[PBEsol] titanium nitride, external pressure of 9 GPa (remark: without LO-TO splitting): highest phonon wavenumber at q = 0 (without LO–TO splitting) = 569 1/cm
[LDA] cubic FeBaO₃: V/N = 11.5 A^3/atom; vs lab value: FeBaO3 (R3m): volume 13.08 Å³/atom (293 K, diffraction)
[revTPSS] AgCu7O4 (C2/m): calculated energy gap = 0.44 eV
[PBE] AlBNP (P3m1), constrained to the GaBNP lattice (remark: without LO-TO splitting): highest phonon wavenumber at q = 0 (without LO–TO splitting) = 796 1/cm
[rSCAN] NiAs-type IrSn (P63/mmc): calculated energy gap = 0.00 eV
[PBEsol] ordered Zr₁.₅Ti₁.₅C₂ (P3m1): heat of formation = -0.72 eV atom⁻¹
[PBEsol] ordered Ta₀.₅Nb₀.₅Mo (P2/m), +1.2% strain applied along the [100] axis: density of electronic states g(E) within roughly 0.2 eV on either side of the Fermi level = 0.644 states/eV per atom, average electron speed at the Fermi level = 6.216 10⁵ m/s, elastic strain energy = 0.838 meV atom⁻¹, σ_uniaxial (tensile > 0) = 1.622 GPa
[PBEsol] Ba2ScTaO6 (P4/mmm), +1.5% uniaxial strain along [100] (remark: doubtful): mean electronic dielectric constant ε∞ = 5.166, zero-frequency electronic refractive index (directional average) = 2.273
[CHGNet 0.3.0 (machine-learned potential)] Si6C5Ge (Cm), +0.8% uniaxial strain along [001]: V/N = 11.9 A^3/atom
[MACE-MPA-0 (machine-learned potential)] Mg2Pt3O8 (R-3m), +1% biaxial strain in the (10-10) plane: elastic strain energy = 1.562 meV atom⁻¹, mean in-plane normal stress in the tension-positive convention = 2.061 GPa
[PBEsol] MoGe (P2₁3): V/N = 15.1 A^3/atom
[PBEsol] MnInCl₃ (R3m) (remark: not the ground state): V/N = 24.5 A^3/atom
[PBEsol] Ta₂BiAgO₇ (P4/mmm): direction-averaged hole mass mh (harmonic mean) = 0.828 m_e
[HSE06@PBE] ordered Ga₁.₅Al₀.₅O₃ (R3): calculated energy gap = 4.67 eV; vs lab value: Ga1.5Al0.5O3 (alloy, monoclinic beta, C2/m): band gap 5.15 eV (film, XPS energy loss onset)
[PBEsol] MgCdSe2 (P3m1): single-crystal elastic constant C33 = 75.14 GPa, single-crystal elastic constant C44 = 12.49 GPa
[PET-OMat-S (machine-learned potential)] Cu (Fm-3m), +1.6% uniaxial strain along [110]: V/N = 11.8 A^3/atom; vs lab value: unstrained Cu (Fm-3m): volume 11.79 Å³/atom (293 K, diffraction)
[PBE] nickel oxide (R-3m): calculated energy gap = 0.95 eV; vs lab value: band gap 3.5 eV (4 K, optical reflectivity)
[optB86b-vdW] CaS3 (Pmm2), at 0.5 GPa (remark: doubtful: the k-mesh, or the interpolation on it, may be too coarse): V/N = 21.1 A^3/atom
[WC] NiPtFe₂ (P2/m), +1.5% strain applied along the [010] axis: calculated energy gap = 0.00 eV
[PET-OMat-S (machine-learned potential)] NiNd₂O₄ (I4/mmm), -1% isotropic strain within the (110) plane: V/N = 13.7 A^3/atom; vs lab value: unstrained NiNd2O4 (I4/mmm): volume 12.96 Å³/atom (diffraction)
[PBEsol] NbBa₂ScO₆ (P4/mmm), +1.5% isotropic strain within the (001) plane (remark: doubtful): electron effective mass = 0.45 m_e
[revPBE+D3(BJ)] Al₃GaInP₅ (Imm2): calculated Eg^dir = 1.538 eV
[mBJ] ordered Ge₁.₅Sn₁.₅N₄ (Pm): electron effective mass = 0.23 m_e
[MACE-MPA-0 (machine-learned potential)] m-zirconia: V/N = 12.3 A^3/atom; vs lab value: volume 11.74 Å³/atom (diffraction)
[PBE] ZnMg₂O₃ (P-3m1), -2.4% strain applied along the [0001] axis: static dielectric constant = 14.5
[PET-MAD-S 1.6 (machine-learned potential)] SnInAg₂ (P3m1), -1.6% isotropic strain within the (0001) plane: elastic strain energy = 2.867 meV atom⁻¹, mean in-plane normal stress in the tension-positive convention = -1.373 GPa
[rev-vdW-DF2] GeBi2Sb2I2 (R-3m), -2.4% biaxial strain in the (0001) plane, other dimensions held: calculated Eg^dir = 0.232 eV
[HSE06@PBE] Hf₅SnN₈ (F-43m): calculated Eg^dir = 2.005 eV
[LDA] MoWSe₂Te₂ (P-6m2): electron effective mass = 0.48 m_e
[r2SCAN+rVV10] CdPbS₂ (P-6m2): mass per unit volume = 5.098 g/cm³, average nearest-neighbor distance ⟨dNN⟩ = 2.578 angstrom, a-axis length = 4.169 angstrom, lattice constant c = 16.61 angstrom, average distance from the S site to the atoms in its nearest-neighbour shell = 2.622 angstrom
[LDA] InGaO3 (Cm), +1% uniaxial strain along [001]: V/N = 11.8 A^3/atom; vs lab value: unstrained InGaO3 (P63/mmc): volume 11.42 Å³/atom (diffraction)
[PBE] B2 GaIr: V/N = 14.3 A^3/atom; vs lab value: volume 13.55 Å³/atom (diffraction)